First-principles data

When rhombohedral InAl₂GaO₆ (R3, rhombohedral) ((0001) biaxial strain, ε = +3%) is calculated with DFT-HSE06, the computed lowest direct bandgap is 4.106 eV.
We ran DFT-r2SCAN on wurtzite boron nitride (under uniaxial strain of -3% in the [0001] direction) and found that its computed lowest direct bandgap is 8.893 eV. Experimentally, BN (hexagonal (h-BN), P63/mmc) has a smallest direct gap of 6.45 eV (film, doped, 300 K, photocurrent excitation spectroscopy).
When orthorhombic barium plumbate (Imma, orthorhombic) (biaxially strained by +2.4% in the (001) plane, cell otherwise fixed) is calculated with HSE06@PBE (remark: doubtful: the step to a band edge, which was taken from another method's bands, may not hold here), the computed lowest direct bandgap is 0.433 eV.
We ran HSE06@PBE on α-germanium monoselenide (Pnma, orthorhombic) ((100) biaxial strain, ε = -1.6%) and found that its computed lowest direct bandgap is 1.151 eV. In experiments on unstrained GeSe (orthorhombic layered, Pnma), the smallest direct gap is 1.21 eV (300 K, photoreflectance).